DFT results

formula, space group, theory, volume [A^3/atom], expt.
TcH2, Fm-3m, DFT-r2SCAN, 6.7, -
Ca3Lu(BO3)3, Ama2, DFT-r2SCAN, 11.9, -
Hg2SnF6, P-1, DFT-PBEsol, 16.8, -
NbNiTl, F-43m, DFT-r2SCAN, 18.0, -
barium silicide (BaSi2), R3m, DFT-r2SCAN, 26.2, BaSi2 (P-3m1): volume 25.20 Å³/atom (diffraction)
AlB2-type hafnium diboride, P6/mmm, DFT-r2SCAN, 9.9, volume 9.90 Å³/atom (diffraction)
Ra4BiS5, I4/m, DFT-r2SCAN, 34.0, -
ZrCuBi, F-43m, DFT-PBE, 22.2, -
BiPSe2S2, P-1, r²SCAN+D4, 26.2, -
Ca3Pd2H7, Immm, r²SCAN+rVV10, 11.3, -
Ca3YBC5, Pm, DFT-r2SCAN, 14.7, -
K3BP2, C2/c, DFT-r2SCAN, 29.0, volume 29.20 Å³/atom (diffraction)